DFT results

Q: What does DFT (r2SCAN) give for SrIn2As2 (P63/mmc)?
A: The computed VBM–CBM gap is 0.0 eV.

Q: What does hybrid DFT (HSE06) give for Cu4TiSe4 (I-42m)?
A: The computed VBM–CBM gap is 2.1 eV.
As measured, Cu4TiSe4 (cubic, sulvanite-related 2x2x2 superstructure, F-43c) has a band gap of 1.15 eV (film, spectroscopic ellipsometry).

Q: What does hybrid DFT (HSE06) give for KCuS (Pnma, #62)?
A: The computed VBM–CBM gap is 3.1 eV.

Task: estimate the hybrid DFT (HSE06) result for Y3IrO6 (R-3, #148).
Answer: computed VBM–CBM gap 3.9 eV

Task: estimate the hybrid DFT (HSE06) result for CaIr2O6 (P-31m, #162).
Answer: computed VBM–CBM gap 1.5 eV

Q: What does hybrid DFT (HSE06) give for La4Pt3Te (P63/mmc, #194)?
A: The computed VBM–CBM gap is 0.0 eV.

Task: estimate the DFT (r2SCAN) result for KLiTiF6 (P21/c).
Answer: computed VBM–CBM gap 5.5 eV

Q: What does hybrid DFT (HSE06) give for thorium tellurite (P21/c, #14)?
A: The computed VBM–CBM gap is 5.0 eV.

Q: What does DD-RSH-CAM with spin-orbit coupling give for BaSrPb2O6 (Pmc21, #26)?
A: The computed VBM–CBM gap is 1.4 eV.

Task: estimate the DFT (r2SCAN) result for LiBaAs (P-6m2).
Answer: computed VBM–CBM gap 1.0 eV

Task: estimate the hybrid DFT (HSE06) result for Mg4TiN4 (P-1, #2).
Answer: computed VBM–CBM gap 2.8 eV

Task: estimate the DFT (PBEsol) result for InGa2AlO6 (Pna21, #33).
Answer: computed VBM–CBM gap 2.4 eV

Task: estimate the hybrid DFT (HSE06) result for Cs2SnSb2S6 (P-3, #147).
Answer: computed VBM–CBM gap 2.0 eV

Q: What does hybrid DFT (HSE06) give for dipotassium tellurate (P21/c, #14)?
A: The computed VBM–CBM gap is 4.1 eV.

Task: estimate the r2SCAN+rVV10 result for Sc2SiS (R-3m, #166).
Answer: computed VBM–CBM gap 0.0 eV

Task: estimate the DD-r2SCANH result for NdTeF (P4/nmm) (remark: 4f levels left out).
Answer: computed VBM–CBM gap 1.4 eV

Task: estimate the hybrid DFT (HSE06) result for Ca2ZnAsN (P4/mmm).
Answer: computed VBM–CBM gap 0.0 eV

Q: What does DFT (r2SCAN) give for Gd2CCl (P63/mmc, #194)?
A: The computed VBM–CBM gap is 0.0 eV.

Q: What does hybrid DFT (HSE06) give for yttrium disulfide (Immm, #71)?
A: The computed VBM–CBM gap is 2.1 eV.

Task: estimate the hybrid DFT (HSE06) result for o-CsCu5S3.
Answer: computed VBM–CBM gap 1.2 eV
As measured, CsCu5S3 (Pmma) has a band gap of 1.41 eV (UV-vis diffuse reflectance).

Q: What does r2SCAN+rVV10 give for Ba3SbBO3 (P63/mmc, #194)?
A: The computed VBM–CBM gap is 1.9 eV.

Q: What does an optimally tuned hybrid with spin-orbit coupling give for LaAuO3 (Pbcm, #57)?
A: The computed VBM–CBM gap is 3.8 eV.

Task: estimate the DFT (r2SCAN) result for La2Ru2Si2C (C2/m).
Answer: computed VBM–CBM gap 0.0 eV

Task: estimate the HSE06+D3 result for ScGaTe3 (Cmc21, #36).
Answer: computed VBM–CBM gap 0.8 eV

Task: estimate the hybrid DFT (HSE06) result for PX-phase lead titanium oxide.
Answer: computed VBM–CBM gap 3.5 eV

Q: What does r2SCANh give for AgCu2SbS4 (Pmn21, #31)?
A: The computed VBM–CBM gap is 0.8 eV.

Q: What does DD-r2SCANH with spin-orbit coupling give for Cu2ZnSiSeS3 (Cm)?
A: The computed VBM–CBM gap is 2.5 eV.

Q: What does G0W0 with spin-orbit coupling give for AgMg2InTe4 (I-42m, #121)?
A: The computed VBM–CBM gap is 2.2 eV.

Q: What does hybrid DFT (HSE06) give for BiCd4O(BO3)3 (Cm, #8)?
A: The computed VBM–CBM gap is 3.5 eV.

Q: What does r2SCAN+U give for Lu2CuO4 (I4/mmm, #139)?
A: The computed VBM–CBM gap is 1.1 eV.

Task: estimate the DD-r2SCANH result for dysprosium niobate (I41/amd, #141) (remark: 4f levels left out).
Answer: computed VBM–CBM gap 6.9 eV
In the lab, DyNbO4 (monoclinic fergusonite, C2/c) shows a band gap of 4.93 eV (powder, UV-vis diffuse reflectance).

Q: What does hybrid DFT (HSE06) give for scheelite-type rubidium pertechnetate (I41/a, #88)?
A: The computed VBM–CBM gap is 4.9 eV.